Crystal & Space group & Case & measured & Method & Atomic volume [A^3/atom] \\
\hline
ordered GaP0.75Sb0.25 & Amm2 & - & - & PET-MAD-S 1.6+D3(BJ) (machine-learned potential) & 21.9 \\
Pb3HgMgTe5 & R3m & +1.6% uniaxial strain along [0001] & - & PET-OMat-S (machine-learned potential) & 32.6 \\
TlBiSSe & C2/m & - & - & PBE & 29.2 \\
SbB7N8 & Amm2 & - & - & rev-vdW-DF2 & 10.1 \\
MoGe & P6/mmm & - & - & PBE & 18.3 \\
RuNi2Al & Fm-3m & - & - & PET-OMat-S (machine-learned potential) & 12.4 \\
ordered Sn0.5Ge0.5S0.5Te0.5 & R3m & (0001) plane strained biaxially by -2.4% & - & rev-vdW-DF2 & 27.0 \\
Li2O & Fm-3m & (001) plane strained biaxially by +2.4% & unstrained Li2O (Fm-3m): volume 8.23 Å³/atom (diffraction) & rigid-ion Morse (force field) & 8.4 \\
InTe & R3m & - & InTe (Fm-3m): volume 29.22 Å³/atom (diffraction) & PBE+D3(BJ) & 35.2 \\
AlBNP & P3m1 & - & - & PET-OMat-S (machine-learned potential) & 11.6 \\
ordered Si0.5Ge0.25Sn0.25 & P3m1 & - & - & LDA & 23.5 \\
In5AlN6 & Cm & under an applied pressure of 2.5 GPa & - & SevenNet-l3i5 (machine-learned potential) & 14.8 \\
rock salt PbSe & Fm-3m & - & volume 28.71 Å³/atom (diffraction) & LDA & 27.4 \\
ordered K0.5Na0.5AlTe2 & I422 & uniaxially strained by +1.5% along [001] & - & vdW-DF-cx & 30.6 \\
ordered In0.2Ga0.8As & R3m & - & - & PBE & 24.9 \\
Li2ZrWO6 & R3 & (0001) plane strained biaxially by -1.5% & - & PBEsol & 10.5 \\